Simulation summary

I4MnRb2 in I4/mmm, -2.25% isotropic strain within the (001) plane
functional: r2SCAN+rVV10
net spin moment: 0.00 μ_B/atom

Ga2MnNi3 in P-3m1, -1.5% isotropic strain within the (0001) plane
functional: DFT-LDA
net spin moment: 0.63 μ_B/atom

Heusler InMnPd2, -1.5% isotropic strain within the (001) plane
functional: r2SCAN meta-GGA
net spin moment: 1.11 μ_B/atom

Ni2Co3 in I4/mmm
functional: MS1
net spin moment: 1.36 μ_B/atom
lab value: Co0.6Ni0.4 (alloy, Fm-3m): saturation moment per atom = 1.33 μB

F6MnSn in P-1
functional: SCAN+rVV10
remark: not the ground state
net spin moment: 0.62 μ_B/atom

Bi2CeLi3 in P-3m1, (10-10) plane strained biaxially by +1.5%, remaining dimensions unchanged
functional: TASK
net spin moment: 0.17 μ_B/atom

D022 VPd3 in I4/mmm, +2% biaxial strain in the (001) plane, other dimensions held
functional: HSE06 hybrid DFT
remark: doubtful: the cells may be in different spin or electronic states, so their differences needn't come from the stated change
net spin moment: 0.65 μ_B/atom

1T-Se2V in P-3m1
functional: r2SCAN meta-GGA
net spin moment: 0.35 μ_B/atom

PtS3Se5V3 in P3m1
functional: PBEsol+SOC
net spin moment: 0.23 μ_B/atom

AlCr in Pm-3m
functional: DFT-LDA
remark: not the ground state
net spin moment: 1.33 μ_B/atom

AgAlNi2O4 in I-42m
functional: LDA+U
net spin moment: 0.50 μ_B/atom

Co2NiAl in P4/mmm, at 12 GPa
functional: revTPSS
net spin moment: 0.71 μ_B/atom

CoGaF6 in R-3
functional: DFT (PBEsol)
net spin moment: 0.50 μ_B/atom

D03 Fe3Ge
functional: WC
net spin moment: 1.38 μ_B/atom
lab value: saturation moment per atom = 1.323 μB (saturation magnetisation)

CoInMnNi in F-43m
functional: DFT (PBEsol)
net spin moment: 1.24 μ_B/atom

MoO4Y in C2/c
functional: OFR2
net spin moment: 0.17 μ_B/atom